DFT results

| compound | symmetry | case | functional | remark | result | lab value |
|---|---|---|---|---|---|---|
| Sr2Ti2Sb2OF2 | I4/mmm, tetragonal | (001) in-plane biaxial strain of +2%, no out-of-plane cell relaxation | TPSS | - | density of states within about 0.2 eV of the Fermi level 0.434 states/eV per atom | - |
| Ba2Pt3HgSn4 | P-4m2 | - | GGA-PBEsol | doubtful | density of states within about 0.2 eV of the Fermi level 0.445 states/eV per atom | - |
| SnSbSe2 | P21/m | -1% biaxial strain in the (001) plane | r²SCAN | - | density of states within about 0.2 eV of the Fermi level 0.180 states/eV per atom; energy relative to the unstrained cell 1.087 meV/atom; mean in-plane stress, positive in tension -0.593 GPa | - |
| WIr5 | Amm2, orthorhombic | (100) in-plane biaxial strain of +2.4%, no out-of-plane cell relaxation | GGA-PBEsol | - | density of states within about 0.2 eV of the Fermi level 0.826 states/eV per atom; energy relative to the unstrained cell 41.36 meV/atom; mean in-plane stress, positive in tension 18.19 GPa | - |
| IrCu4Al2 | R-3m, rhombohedral | - | r²SCAN | - | density of states within about 0.2 eV of the Fermi level 0.334 states/eV per atom | - |
| LaNiRuSn2 | P4/nmm, tetragonal | - | r2SCAN-L | - | density of states within about 0.2 eV of the Fermi level 0.569 states/eV per atom | - |
| Ce3Co2Zn2 | C2/m, monoclinic | - | GGA-PBEsol | - | density of states within about 0.2 eV of the Fermi level 1.758 states/eV per atom | - |
| Hf4WN4 | I4/m | +3.6% biaxial strain in the (100) plane, other dimensions held | OFR2 | - | density of states within about 0.2 eV of the Fermi level 0.201 states/eV per atom | - |
| Co5RuCu | I4mm, tetragonal | - | r²SCAN | - | density of states within about 0.2 eV of the Fermi level 0.851 states/eV per atom; spin polarisation near the Fermi level -34.26 %; largest spin moment on one atom 1.888 μB | - |
| MnS2 | P63mc, hexagonal | (0001) in-plane biaxial strain of -3.6%, no out-of-plane cell relaxation | r2SCAN+rVV10 | - | density of states within about 0.2 eV of the Fermi level 0.155 states/eV per atom; spin polarisation near the Fermi level -18.58 %; largest spin moment on one atom 3.018 μB; mean in-plane stress, positive in tension -6.949 GPa | unstrained MnS2 (pyrite, Pa-3): ordered moment 5 μB (for Mn) |
| NiPt3Te4 | Fmmm | +2% biaxial strain in the (001) plane | r²SCAN | - | density of states within about 0.2 eV of the Fermi level 0.132 states/eV per atom; energy relative to the unstrained cell 6.245 meV/atom; mean in-plane stress, positive in tension 1.960 GPa | - |
| cubic V3Si | - | +1.5% [110]/[001] shear strain | rSCAN | - | density of states within about 0.2 eV of the Fermi level 1.446 states/eV per atom | - |
| MnGa4 | Im-3m, cubic | (110) in-plane biaxial strain of +2%, no out-of-plane cell relaxation | HSE | not the ground state | density of states within about 0.2 eV of the Fermi level 0.294 states/eV per atom; spin polarisation near the Fermi level 39.80 %; largest spin moment on one atom 1.828 μB | MnGa4 (Im-3m): ordered moment 0.8 μB (for Mn, at 1.5 K, by neutron powder diffraction, on a polycrystal) |
| LiTiSe2 | P-3m1, trigonal | 4 GPa | GGA-PBEsol | - | density of states within about 0.2 eV of the Fermi level 0.526 states/eV per atom; mean Fermi velocity 3.744 10⁵ m/s; shear modulus (Hill average) 51.72 GPa; Young's modulus (Hill average) 127.0 GPa; elastic constant C11 150.3 GPa; elastic constant C12 46.81 GPa | - |
| simple hexagonal Sn | - | - | LDA | - | density of states within about 0.2 eV of the Fermi level 0.466 states/eV per atom; mean Fermi velocity 14.69 10⁵ m/s | - |
| La2AlTe | R-3m, rhombohedral | - | GGA-PBEsol | - | density of states within about 0.2 eV of the Fermi level 0.639 states/eV per atom; mean Fermi velocity 3.568 10⁵ m/s; shear modulus (Hill average) 21.84 GPa; Young's modulus (Hill average) 57.38 GPa; elastic constant C11 77.74 GPa; elastic constant C12 24.32 GPa | - |